Calculated properties

Compound, Space group, Case, Theory, Remark, Result, experiment
ZnBi2Te, R3m, -, rev-vdW-DF2, -, bulk modulus 30 GPa, -
Al1 La2 Mn1 O6, P4/mmm, -, DFT (r2SCAN), -, density 6.656 g/cm³; mean distance to the nearest neighbour 2.055 Å; lattice constant a 5.450 Å; lattice constant c 3.828 Å; mean distance from the Mn site to its 6 nearest neighbours 1.957 Å, -
SiO2 (silicon(IV) oxide), P21/c, -, HLE17, -, calculated smallest direct gap 6.958 eV, "SiO2 (P42/mnm): optical gap 8.75 eV (single crystal, 290 K, optical absorption threshold)"
Co2Al3, I4/mmm, at 4.5 GPa, DFT-PBEsol, -, lattice constant a 2.908 Å; lattice constant c 13.94 Å; density 5.602 g/cm³; mean distance to the nearest neighbour 2.415 Å; shortest distance from Al to its first shell of neighbours 2.395 Å; change in volume -2.647 %, -
inverse Heusler Fe2CoSi, -, ε_biax = +2% in the (001) plane, GAM, -, net moment 1.49 μB/atom, "unstrained Fe2CoSi (F-43m): saturation moment per atom 1.3 μB (polycrystal, 1.8 K, SQUID magnetometry)"
Y5SbBi4, I4/m, -, WC, -, density of states within about 0.2 eV of the Fermi level 0.156 states/eV per atom, -
O1 Sb3 Te3, P63/m, -, SG4, -, volume 29.1 Å³/atom, -
PdZn8, I4/mmm, on the lattice of PdAu8, DFT-PBEsol, -, density of states within about 0.2 eV of the Fermi level 0.384 states/eV per atom, -
B2 Ba1 Be2 F2 Ni1 O6, P-3, -, DFT-PBEsol, -, net moment 0.14 μB/atom, -
Ga7AlTeSe7, P3m1, +1% uniaxial strain along [1-100], HSE06+D3, -, mean transverse strain -0.156 %, -
Cd1 Te2 Zn1, R3m, -, DFT-PBEsol, without LO-TO splitting, top optical phonon 177 cm-1, -
Mg2ZnAl, P4mm, -, PET-OMat-S (machine-learned potential), -, shear modulus (Hill average) 13.13 GPa; Young's modulus (Hill average) 35.91 GPa; energy relative to the P63/mmc structure -29.21 meV/atom; Poisson's ratio (Hill average) 0.367; longitudinal speed of sound in a polycrystal 4.514 km/s; transverse speed of sound in a polycrystal 2.068 km/s, -
La2FePdGe4, Amm2, spins alternating (100) planes, SOGGA, -, density of states within about 0.4 eV of the Fermi level 0.678 states/eV per atom; largest spin moment on one atom 1.718 μB, -
Mg2 O3 V1, Immm, -, DFT (r2SCAN), -, largest spin moment on one atom 2.520 μB, -
Ag2 Hf1 O6 Se1, Fm-3m, -, QSGW, -, calculated band gap 3.98 eV, -
Al4 Au3 Ge1 La2, P-4m2, -, hybrid DFT (HSE06), -, energy of formation -0.79 eV/atom, -
Ga3 La2 Pd1, Fmmm, -, DFT-PBEsol, -, calculated band gap 0.00 eV, -
Cr3 Ga1 N1, Cmcm, -, MACE-MPA-0 (machine-learned potential), -, bulk modulus 127 GPa, -
Fe1 Hf1 Ni6, P4/mmm, -, LDA (VWN), -, net moment 0.56 μB/atom, -
Co3 Cu1, P-6m2, ε_biax = -1.6% in the (0001) plane, DFT-PBEsol, -, net moment 1.16 μB/atom, -
Ge1 O1 Pb3, Pm-3m, -, DFT (r2SCAN), -, density 9.547 g/cm³; mean distance to the nearest neighbour 2.696 Å; lattice constant a 4.980 Å; mean distance from the Ge site to its 12 nearest neighbours 3.522 Å, -
Ag1 Al2 Se4, P-42m, constrained to the AgAl2Te4 lattice, MACE-MPA-0 (machine-learned potential), -, bulk modulus 17 GPa, -
F1 S1 Sm1, R-3m, -, hybrid DFT (HSE06), -, largest spin moment on one atom 5.013 μB, -
Ru6Al4CuNi, P3m1, on the lattice of Ru6Co4CuNi, HISS, -, calculated band gap 0.00 eV, -
CaPdO3, P63/mmc, -, mBJ, -, hole mass (harmonic mean over directions) 2.516 m_e, -
Zr2TiS2Se4, P3m1, +1% biaxial strain in the (0001) plane, rVV10, -, volume 24.2 Å³/atom, -
C3O2 (tricarbon dioxide), Cmce, -, rev-vdW-DF2, -, mean electron mass 1.63 m_e, -
C2 Sb1 Sn1 Zr4, P-6m2, -, PET-OMat-S (machine-learned potential), -, energy of formation -0.84 eV/atom, -
Ba1 Cu1 Te3 Y1, Cmcm, -, hybrid DFT (HSE06), -, onset of strong absorption (10 per μm) 2.841 eV; reflectance at 589 nm 26.85 %; refractive index at 589 nm 3.147; extinction coefficient at 589 nm 0.108; refractive index at 193 nm 1.977; extinction coefficient at 193 nm 2.089, -
Co1 Ir4 Ta3, P4/mmm, -, DFT (r2SCAN), -, net moment 0.36 μB/atom, -
As2 Cd1 Co1 Mg1 O8, P1, ε_biax = +1.6% in the (001) plane, AM05, -, largest spin moment on one atom 2.585 μB, -
Al1 Ga1 O1 Sc6, P4/nmm, -, SCAN, -, density of states within about 0.4 eV of the Fermi level 0.963 states/eV per atom, -